DFT results

Formula; Space group; System; experiment; Functional; Result
Sr2LaRuO6; No. 2; -; -; hybrid DFT (HSE06); volume 14.6 Å³ per atom
RaVSeO6; No. 149; external pressure of 6 GPa; -; DFT-PBEsol; DOS within ~0.2 eV of EF 0.210 states/eV per atom
HfTe; No. 109; -; -; PET-OMat-S (machine-learned potential); volume 23.6 Å³ per atom
CuInSi2O6; No. 146; -; -; MACE-MPA-0 (machine-learned potential); "isotropic shear modulus μ (Hill approximation) 68.49 GPa; Young's modulus E in the Hill approximation 180.6 GPa; elastic tensor component C11 358.9 GPa; elastic tensor component C12 140.4 GPa; elastic tensor component C13 83.27 GPa; elastic tensor component C33 220.3 GPa"
alpha-cristobalite GeO2; No. 92; +2% strain applied along the [100] axis; unstrained GeO2 (P42/mnm): volume 9.20 Å³/atom (diffraction); PET-OMAD-S (machine-learned potential); volume 15.0 Å³ per atom
C6N6O3; P21; at 6 GPa; -; rVV10; volume 10.3 Å³ per atom
ZnGa2GeO6; No. 187; -; -; r²SCAN+rVV10; DOS within ~0.2 eV of EF 0.064 states/eV per atom
Cu2TiSe2Te; No. 44; (001)-plane biaxial strain: +3%; -; DFT (r2SCAN); "hole conductivity effective mass (directional harmonic mean) 0.545 mₑ; energy relative to the unstrained structure 7.494 meV/atom; average in-plane normal stress (+ tensile, − compressive) 1.771 GPa"